{"compound": "siderite (FeCO3)", "space_group": "R-3c", "method": "r2SCAN+U", "mean atomic volume [Å³/atom]": 10, "expt.": "volume 9.77 Å³/atom (diffraction)"}
{"compound": "monoclinic CrLiGe2O6", "space_group": "P21/c", "method": "rev-vdW-DF2", "m_spin(Cr) [μ_B]": 2.30, "expt.": "ordered moment 2.33 μB (for Cr)"}
{"compound": "c-Zr3N4", "space_group": "I-43d", "method": "rVV10", "cell length a [angstrom]": 6.847, "expt.": "a = 6.74 Å (cubic (c-Zr3N4))"}
{"compound": "hexagonal La2O3", "space_group": "P-3m1", "method": "revPBE", "elastic stiffness coefficient c33 [GPa]": 124, "elastic stiffness coefficient c44 [GPa]": 51.2, "elastic stiffness coefficient c66 [GPa]": 37.5}
{"compound": "tetragonal Nd10OSe14", "space_group": "I41/acd", "method": "PBE", "E_f [eV per atom]": -2.0}
{"compound": "orthorhombic Re2O7", "space_group": "P212121", "method": "PBE", "remark": "it relaxed far from the starting structure", "cell length a [angstrom]": 5.629, "b-axis length [angstrom]": 13.134, "unit-cell edge length c [angstrom]": 16.638, "expt.": "a = 5.448, b = 12.508, c = 15.196 Å (diffraction, on the paper's own axes)"}
{"compound": "γ-Si3N4", "space_group": "Fd-3m", "method": "HSE06", "calculated smallest direct gap [eV]": 4.82, "expt.": "band gap 4.8 eV (cubic spinel, powder, soft X-ray absorption and emission spectroscopy)"}
{"compound": "Cd2Re2O7", "space_group": "Fd-3m", "method": "RPBE", "longitudinal sound speed c_l [km s⁻¹]": 5.48, "transverse sound speed c_T [km s⁻¹]": 2.95, "Debye temperature θ_D [K]": 418, "expt.": "Debye temperature 485 K (alpha-pyrochlore, calorimetric, from low-temperature heat capacity)"}